According to r²SCAN, PdZr$_{3}$Hf$_{3}$Sb$_{2}$ in P$\bar{6}$2m, No. 189 has an E$_{form}$ of -0.67 eV/atom. At the r²SCAN level, Ga$_{5}$AuLa$_{3}$ in P$\bar{6}$2m, No. 189 shows an E$_{form}$ of -0.70 eV/atom. At the r2SCAN+D3(BJ) level, MoNb$_{2}$Te$_{6}$ in C2/m, No. 12 (-1% (100) biaxial strain) shows a maximum first-shell Nb–neighbour separation r$_{max}$ of 3.225 angstrom and a strain component in the direction normal to (100) of 0.655 %. According to SevenNet-0 (machine-learned potential), HfSnO4 in I-4m2 has a V/N of 14.3 Å3/atom. According to EAM (force field), Al$_{7}$Co$_{2}$Cu$_{2}$ in C2/m, No. 12 (remark: doubtful: it relaxed to a cell whose proportions differ from the given one's by over 8%) has a V/N of 15.2 Å3/atom. According to MACE-MPA-0 (machine-learned potential), Y$_{3}$N$_{2}$ in R$\bar{3}$m, No. 166 (remark: doubtful: the cell is unstable against strain in DFT) has a second-order elastic constant C$_{44}$ of 12.39 GPa and a polycrystalline Poisson's ratio ν (Hill average) of 0.294. According to SevenNet-l3i5 (machine-learned potential), AlFe in Pm$\bar{3}$m, No. 221 (+1.6% (111) biaxial strain) has a V/N of 12.1 Å3/atom. In experiments on unstrained AlFe (Pm-3m), the volume is 12.32 Å³/atom (diffraction). At the OFR2 level, CdCu$_{2}$GeSe$_{2}$Te$_{2}$ in P1, No. 1 (ordered, space group P1, 50% unlike pairs) (remark: doubtful: it includes the strain energy of another functional's geometry) shows a relative energy E$_{rel}$ (reference: C2 ordering) of 62.64 meV/atom. According to PET-OMAD-S (machine-learned potential), Pb$_{4}$BeS$_{3}$Se$_{2}$ in I4/mmm, No. 139 (remark: doubtful: the cell is unstable against strain in DFT) has a second-order elastic constant C$_{11}$ of 59.84 GPa, a second-order elastic constant C$_{12}$ of 34.70 GPa, a second-order elastic constant C$_{13}$ of 6.21 GPa, a second-order elastic constant C$_{33}$ of 61.72 GPa and a second-order elastic constant C$_{44}$ of -3.87 GPa. According to r²SCAN, Cd2SnSe3S in Cm (+3.6% uniaxial strain along [001]) has a direction-averaged hole mass m$_{h}$ (harmonic mean) of 0.482 m_e, an energy relative to the unstrained structure of 4.294 meV/atom and a uniaxial stress (tension positive) of 1.425 GPa. According to BEEF-vdW, Mo$_{5}$Ti$_{3}$ in Cmmm, No. 65 has a DOS near E$_{F}$ (about ±0.2 eV) of 1.303 states/eV per atom. At the SevenNet-l3i5+D3(BJ) (machine-learned potential) level, Na$_{3}$SbTe$_{4}$ in I$\bar{4}$3m, No. 217 shows a bulk modulus K of 14 GPa.